Calculated properties

Calculations on a film, in (10-10) orientation, of TaMo3N4 (about 7 Å thick, with C for the outermost N) with DFT (PBE) yield a density of states within about 0.2 eV of the Fermi level of 0.518 states/eV per atom.
Calculations on trigonal ordered Ge0.25Si0.75 (P3m1) with DFT (PBEsol) yield a volume of 20.6 Å³ per atom.
Calculations on the (010) surface of BeZn2S2Se (Imm2) (11.1 Å film) with PBE0@PBE yield an ionization energy of 6.90 eV.
With DFT (PBEsol), we obtain for cubic SrSnO3 (Pm-3m) a volume of 13.4 Å³ per atom. In experiments on SrSnO3 (Pnma), the volume is 13.07 Å³/atom (diffraction).
Calculations on a neutral Zr vacancy (VZr) in beta-Zr2N2S (40-atom cell, from the pure elements) with DFT (PBEsol) yield a formation energy of 11.55 eV.
With vdW-DF-cx, we obtain for a (11-20)-oriented surface of trigonal TiNbCN (P3m1) (4.4 Å film) a density of states within about 0.2 eV of the Fermi level of 0.765 states/eV per atom.
Calculations on Bi substituting for Sn in SnGeSSe3 (P3m1) (under -1.6% of biaxial strain in the (0001) plane, 1 in 4) with DFT-LDA yield a computed gap between filled and empty levels of 0.000 eV.
With r²SCAN+SOC, we obtain for Bi substituting for Ta (BiTa) (6-fold site) in monoclinic Ta3CN2 (Cm) (1 in 18) (remark: doubtful: it includes the strain energy of another functional's geometry) a substitution energy of 8.85 eV.
Calculations on trigonal In3AlGa2N6 (P31m) with DFT (PBEsol) (remark: doubtful) yield a static dielectric constant of 12.3.
With rVV10, we obtain for a 2D sheet of hexagonal TiS2 (P6_3/mmc) (2 layers) an ionization energy of 6.59 eV.
With non-SCC DFTB (tight binding), we obtain for the (110) surface of stishovite (SiO2) (P42/mnm) (12.0 Å film) a surface energy of 0.66 J/m². In experiments on SiO2 (amorphous), the mean surface energy is 0.259 J/m² (296 K, surface in air, HF solution calorimetry).
Calculations on tetragonal ordered K0.5Na0.5H (P4/mmm) with DFT-LDA yield a computed band gap of 2.13 eV.